Computed values

AlLuTe₄Zn (I4̄, no. 82) by DFT (PBEsol) → volume 33 Å³/atom
tetragonal bismuth oxyiodide by LDA+U → volume 23 Å³/atom [experimental value: volume = 24.16 Å³/atom (diffraction)]
Mo₃S₈V (Cmcm, no. 63) by rVV10 → volume 18 Å³/atom
IrCo2CuAl4 (R-3m) by r2SCAN meta-GGA → volume 12 Å³/atom
Ge3Cl8 (F-43c), at 6 GPa by r2SCAN+D3(BJ) → volume 23 Å³/atom
L12-ordered CoPt₃, (110) in-plane biaxial strain of -1% by DFT (PBEsol) → volume 14 Å³/atom [experimental value: unstrained CoPt3 (Pm-3m): volume = 14.06 Å³/atom (diffraction)]
Ge₂Ta₂W (P4/mbm, no. 127) by PET-OMat-S (machine-learned potential) → volume 16 Å³/atom
C₃S₈ (P1̄, no. 2) by r2SCAN+D3(BJ) → volume 20 Å³/atom [experimental value: volume = 20.98 Å³/atom (diffraction)]
carbon dioxide (Pnma, no. 62) by rVV10 (remark: doubtful: two programs disagree under rVV10) → volume 14 Å³/atom [experimental value: CO2 (Pa-3): volume = 14.82 Å³/atom (150 K, diffraction)]
Mn₂NbNi₄Ta (P4/mmm, no. 123), under uniaxial strain of +0.5% in the [001] direction by DFT (PBEsol) → volume 12 Å³/atom
Ge₄VW (C2/m, no. 12), (100) in-plane biaxial strain of -1.6% by DFT (PBEsol) → volume 14 Å³/atom
CaCdNb₄O₁₂ (C2/m, no. 12), under uniaxial strain of -1% in the [010] direction by DFT (PBEsol) → volume 13 Å³/atom